## Y3GaSe2 in C2/m
PET-OMat-S (machine-learned potential) results
transverse speed of sound in a polycrystal: 2.380 km/s
elastic Debye temperature: 270.7 K

## bcc V, uniaxial [111] strain of +0.75%
DFT (PBEsol) results
volume: 13.0 Å³ per atom
lab value: unstrained V (Im-3m): volume 13.86 Å³/atom (diffraction)

## monoclinic Cu2HfSe3 in C2/m
HSE06 hybrid DFT results
lattice constant a: 19.17 Å
lattice constant b: 3.861 Å
lattice constant c: 6.868 Å
density: 7.124 g/cm³
mean distance to the nearest neighbour: 2.440 Å
β of the conventional cell: 95.67 °

## orthorhombic TaPt6Pb in Amm2
DFT (PBEsol) results
energy of formation: -0.38 eV per atom

## tetragonal ZrPdCuIn in P42/mmc
r2SCAN meta-GGA results
density: 9.077 g/cm³
mean distance to the nearest neighbour: 2.816 Å

## monoclinic Au4Al4TeSe7 in Pm
SevenNet-l3i5 (machine-learned potential) results
energy of formation: -0.52 eV per atom

## cubic BaCaRuInO6 in F-43m
rVV10 results
remark: not the ground state
net moment: 0.30 μB per atom

## hexagonal RbZnP in P-6m2
DFT (PBEsol) results
lowest optical phonon at the zone centre (negative if imaginary): 79.17 cm⁻¹

## CaPd3Si2 in P6/mmm
r2SCAN+rVV10 results
remark: doubtful: it includes the strain energy of another functional's geometry
energy of formation: -0.75 eV per atom

## triclinic C6H14Fe2N4O4S2 in P-1
HSE06+D3 results
volume: 10.9 Å³ per atom
lab value: volume 11.21 Å³/atom (273 K, diffraction)

## monoclinic MnAu3Cd in P21/m
HISS results
net moment: 0.92 μB per atom

## Ba2Ag2ZnO2Te2 in I4/mmm
r2SCAN+D3(BJ) results
mean electron mass: 0.13 electron masses